Simulation summary

MACE-MPA-0 (machine-learned potential) gives Ag2CuMg [No. 225] a volume per atom of 16.5 Å³ per atom.
OFR2 predicts that Ba3Sr3Ge2O2 [R-3m] has a volume per atom of 27.5 Å³ per atom.
MACE-MPA-0 (machine-learned potential) gives Ba2Fe2O9SnSr [No. 164] a volume per atom of 13.3 Å³ per atom.
SevenNet-l3i5 (machine-learned potential) predicts that MgHgZn6SeSTe6 [Cm] has a volume per atom of 28.9 Å³ per atom.
GGA-PBEsol predicts that Ba3O6RuSb2 [No. 164] has a volume per atom of 16.5 Å³ per atom.
EAM (force field) gives Ag4Cu5 [No. 139] a volume per atom of 14.6 Å³ per atom.
MACE-MPA-0 (machine-learned potential) gives Ta3Nb3Pd2 [R32] a volume per atom of 17.3 Å³ per atom.
GGA-PBEsol predicts that AuGaHf4N2 [No. 187] has a volume per atom of 15.3 Å³ per atom.
PET-OMAD-S (machine-learned potential) predicts that Ba2NiSbO6 [Fm-3m] has a volume per atom of 12.8 Å³ per atom.
GGA-PBEsol gives PbS4Se2Sn5 [No. 5] a volume per atom of 24.9 Å³ per atom.
GGA-PBEsol gives IrO4Ru [No. 109] a volume per atom of 10.4 Å³ per atom.
SG4 gives NbRuNiAl [F-43m] a volume per atom of 13.9 Å³ per atom.
PET-OMat-S (machine-learned potential) gives Al5Ir4Nb [No. 123] a volume per atom of 14.3 Å³ per atom.
PET-OMat-S (machine-learned potential) predicts that ZrFePd4 [F-43m] has a volume per atom of 16.7 Å³ per atom.
PET-MAD-S 1.6 (machine-learned potential) gives Ga4N6ScY [No. 12] a volume per atom of 10.7 Å³ per atom.
GGA-PBEsol predicts that Ag2Al3Sc [No. 191] has a volume per atom of 17.6 Å³ per atom.
HSE predicts that Ag4Hf5V [No. 65] has a volume per atom of 19.6 Å³ per atom.
MACE-MPA-0 (machine-learned potential) predicts that Au2In3P5 [No. 12] has a volume per atom of 19.8 Å³ per atom.
GGA-PBEsol predicts that In6Te4SeS3 [P1] has a volume per atom of 26.3 Å³ per atom.
BEEF-vdW gives MnNi6Ta [No. 123] a volume per atom of 12.1 Å³ per atom.
DFT-LDA gives AlAs2Ga2P [No. 12] a volume per atom of 17.5 Å³ per atom.
GGA-PBEsol predicts that TbHg [Pm-3m] has a volume per atom of 25.1 Å³ per atom. In the lab, it shows a volume of 25.12 Å³/atom (diffraction).
r²SCAN gives CaSe2O5 [C2/c] a volume per atom of 16.0 Å³ per atom. As measured, CaSe2O5 (Pbca) has a volume of 14.98 Å³/atom (diffraction).
SevenNet-l3i5 (machine-learned potential) gives Sr2NiPdIn2 [Pmn21] a volume per atom of 24.8 Å³ per atom.